Calculated properties

* fluorite HfO2: DFT-LDA average volume per atom 10.4 Å³ per atom; vs lab value: volume = 11.15 Å³/atom (diffraction)
* ordered NbS1.5Se0.5, 2D sheet, on the lattice of Mo2S3Se: HSEsol (remark: doubtful: this k-mesh is coarse for a metal) work function 6.08 eV
* VSnS2Se2, 2D sheet: GGA-PBE (remark: doubtful) work function 5.53 eV
* PtZrTaNbS8 in P2/m: PBE+D3(BJ) density of states N(E) averaged over approximately EF ± 0.4 eV 0.424 states/eV per atom
* hexagonal CuInO2 in P-6m2: GGA-PBEsol (remark: doubtful) density of states N(E) averaged over approximately EF ± 0.2 eV 0.468 states/eV per atom
* tetragonal CdInGaSe4 in I-4, -1.5% biaxial strain in the (110) plane: HSE06@PBE theoretical VBM–CBM gap 1.90 eV
* wurtzite CdTe in P63mc: GGA-PBEsol a 4.585 Å, c-axis length 7.519 Å, density ρ 5.822 g/cc, avg. NN distance rNN 2.811 Å; vs lab value: a = 4.57, c = 7.47 Å (hexagonal), density = 5.9 g/cm³ (wurtzite, 300 K)
* trigonal ordered NbSSe0.5Te0.5 in P3m1: PBE+D3(BJ) formation energy -0.88 eV atom⁻¹